Computed values

## SrCoCuZn in R3m, on the lattice of SrPdCuZn
vdW-DF-cx results
total magnetic moment per atom: 0.14 μ_B/atom

## Mg6Zn3HgS2Te8 in Cm, +1% isotropic strain within the (100) plane
PET-MAD-S 1.6+D3(BJ) (machine-learned potential) results
atomic volume: 30.0 Å³/atom

## ScSbGa2O6 in R3
MACE-MPA-0 (machine-learned potential) results
heat of formation: -2.17 eV/atom

## Hg3Zn3S4Se2 in P3m1
PBEsol results
heat of formation: -0.43 eV/atom

## In2SeS in P-6m2
GW (G₀W₀@PBEsol) results
computed bandgap: 1.15 eV

## La2Cu2AlInGa4 in Pmm2, +1.5% biaxial strain in (100), no Poisson relaxation
MACE-MPA-0 (machine-learned potential) results
total energy per atom referenced to zero strain: 4.561 meV/atom
mean biaxial stress (tension positive): 2.305 GPa

## Cd5SeTe4 in I-4
LDA results
average electron effective mass: 0.04 m_e

## In2Al5P3As4 in R3m, at 4 GPa
PBEsol results
atomic volume: 22.1 Å³/atom

## HgZnS2 in P63mc
PBEsol results
lowest q = 0 optical phonon frequency ν_opt (minus sign if imaginary): 24.27 cm-1

## Mg2La3LuO8 in Amm2
MGGAC results
remark: doubtful
hole eff. mass (directional harmonic avg.): 2.021 m_e

## B2 uranium monobismuthide
HSE06 results
atomic volume: 28.7 Å³/atom
observed: UBi (Fm-3m): volume 32.22 Å³/atom (diffraction)

## SrTlO6I in P312
DD-r2SCANH results
computed bandgap: 4.55 eV